DFT results

Zr6TiN6H2 (R-3m) / r2SCAN / modulus of rigidity (G): 142 GPa / Young's modulus: 354 GPa
Li3UF6 (P4/nmm) / r2SCAN+U / modulus of rigidity (G): 37 GPa / Young's modulus: 95 GPa
Ta2Nb4C5N (C2/m) / r2SCAN / modulus of rigidity (G): 205 GPa / Young's modulus: 505 GPa
YScSi2O4N2 (P-1) / r2SCAN / modulus of rigidity (G): 72 GPa / Young's modulus: 183 GPa
Zn2TeO5 (Cmcm) / r2SCAN / modulus of rigidity (G): 53 GPa / Young's modulus: 141 GPa
Be3CoSe4 (P-43m) / r2SCAN / modulus of rigidity (G): 45 GPa / Young's modulus: 113 GPa
titania(B) (C2/m) / r2SCAN / modulus of rigidity (G): 67 GPa / Young's modulus: 182 GPa [experimental value: TiO2 (P42/mnm): Young's modulus = 285.1 GPa (Hill average of measured elastic constants); TiO2 (rutile, P42/mnm): shear modulus = 110 GPa (298 K)]
TiW5Re4 (R-3m) / r2SCAN / modulus of rigidity (G): 166 GPa / Young's modulus: 425 GPa